Computed values

The (001) surface of ZrNi2Al5 in I4/mmm (no spin) was studied in r²SCAN, where its specific surface energy equals 2.00 J m⁻².
V4Mo3Al in P4/mmm, no. 123 was studied in r²SCAN, where its density ρ equals 7.52 g/cm^3, its decomposition energy (negative if stable) equals 42 meV per atom, its cohesion energy equals 5.06 eV/atom and its total density of states (TDOS) at EF equals 0.55 per eV per atom.
Ba3SrNb2O9 in P-3m1 was studied in r²SCAN, where its density ρ equals 5.86 g/cm^3, its decomposition energy (negative if stable) equals 8 meV per atom and its cohesion energy equals 6.25 eV/atom.
Within r²SCAN+rVV10, KHoO2 in R-3m, no. 166 is found to have an E_f of -3.11 eV/atom.
Within r²SCAN, a (0001) slab of Hf4PdC3 in P63/mmc, no. 194 is found to have a specific surface energy of 1.72 J m⁻².
A (100) slab of iridarsenite (IrAs2) was studied in the study of adsorption in HSE06 (starting from r²SCAN's structures), where its ΔE_H* (HSE06) equals -0.44 eV.
Within r²SCAN, a (110) slab of Zr4NbC5 in I4/mmm, no. 139 is found to have a workfunction of 3.69 eV.
Within r²SCAN+rVV10, Zr3S in Cmcm, no. 63 is found to have a net magnetization of 0.00 μB per atom.
Sm16WZn7Sb32 in I-42m, no. 121 was studied in r²SCAN+rVV10, where its cell volume per atom equals 26.9 Å^3/atom.
Within optB86b-vdW, Sb2TeSe2 in R3m, no. 160 is found to have an E_f of -0.22 eV/atom.
Within r²SCAN+U, Ti2WO6 in P-31m, no. 162 is found to have a modulus of elasticity in shear of 117 GPa and a Young's modulus of 301 GPa.
Ca2ZnTeS2 in Cmc21, no. 36 was studied in HSE06, where its net magnetization equals 0.00 μB per atom.
beta-SnSe was studied in r²SCAN+rVV10, where its cell volume per atom equals 26.4 Å^3/atom. As measured, SnSe (Fm-3m) has a volume of 27.27 Å³/atom (diffraction).
Within r²SCAN+rVV10, Mg2CdSe3 in Cc is found to have an E_f of -1.21 eV/atom.
A (105) slab of Fe4CoAl5 in P4/mmm, no. 123 was studied in RPBE, where its COOH adsorption energy using the revised PBE functional of Hammer, Hansen and Nørskov equals -1.26 eV, its HCOO adsorption energy using the revised PBE functional of Hammer, Hansen and Nørskov equals -1.61 eV and its E_ads(COOH) − E_ads(HCOO) (RPBE) equals 0.348 eV.
Within RPBE, the (114) surface of Pd4Au3Al in I4/mmm (remark: on (114), next to Al, Au and Pd) is found to have a DFT-RPBE energy of side-by-side O2 dissociation products of -2.27 eV.
Within r²SCAN, ScCo2GeC in Cmcm, no. 63 is found to have a modulus of elasticity in shear of 75 GPa and a Young's modulus of 199 GPa.
Er3O2F5 in Pnma, no. 62 was studied in HSE06 (remark: 4f levels left out), where its calculated lowest direct bandgap equals 7.56 eV and its calculated Eg (with SOC) equals 7.56 eV.
RuAl2 in I4/mmm, no. 139 was studied in r²SCAN, where its modulus of elasticity in shear equals 138 GPa and its Young's modulus equals 332 GPa.
In24VSi11S36 in P1, no. 1 was studied in r²SCAN+rVV10 (remark: the magnetic order is undecided), where its largest site-resolved magnetic moment equals 0.94 μ_B, its net magnetization equals 0.01 T and its energy gain of the FM state over the most stable alternative spin configuration equals 0.0 meV per magnetic atom.
Hf8C4N3 in C2/m, no. 12 was studied in r²SCAN, where its modulus of elasticity in shear equals 171 GPa and its Young's modulus equals 414 GPa.
Within r²SCAN, the (11-20) surface of SrPt3Cu2 in P6/mmm is found to have a workfunction of 4.18 eV.
Within r²SCAN, MgPt15Si8 in I-4m2, no. 119 is found to have an E_f of -0.72 eV/atom.
Within r²SCAN, Nb4MoSb4 in I4/m, no. 87 is found to have a bulk modulus K of 93 GPa.
Within r²SCAN, CrB-type YGe is found to have a ⟨γ⟩_Wulff of 1.037 J m⁻², a percentage of total facet area from the dominant form in the equilibrium morphology of 64 %, a Wulff shape flatness of 1.11, a particle elongation (Gibbs–Wulff construction) of 1.03, a sphericity (Wulff construction) of 0.89 and a 5 nm particle formation energy of -0.778 eV/atom.
Within r²SCAN, ZrSn2O6 in Pbcn, no. 60 is found to have a bulk modulus K of 189 GPa.
Within r²SCAN+rVV10, Sc6N5 in C2/m is found to have a modulus of elasticity in shear of 139 GPa and a Young's modulus of 331 GPa.
Within r²SCAN, a (100) slab of Sr6GeO8 in Fm-3m, no. 225 (remark: with the NH3 split) is found to have an E_ads(NH3) on a metal or metalloid ion of -0.73 eV.
Within HSE06, scheelite-type RbTcO4 in I41/a is found to have a calculated band-gap energy of 5.15 eV.
Within r²SCAN, V5Mo4Al in P4/mmm, no. 123 is found to have a modulus of elasticity in shear of 75 GPa and a Young's modulus of 200 GPa.
Within r²SCAN, GaSnO(BO3) in Pnma, no. 62 is found to have a cell volume per atom of 12.1 Å^3/atom.
The (10-1) surface of La4AgTe3 in P2/c was studied in r²SCAN+rVV10, where its workfunction equals 2.95 eV.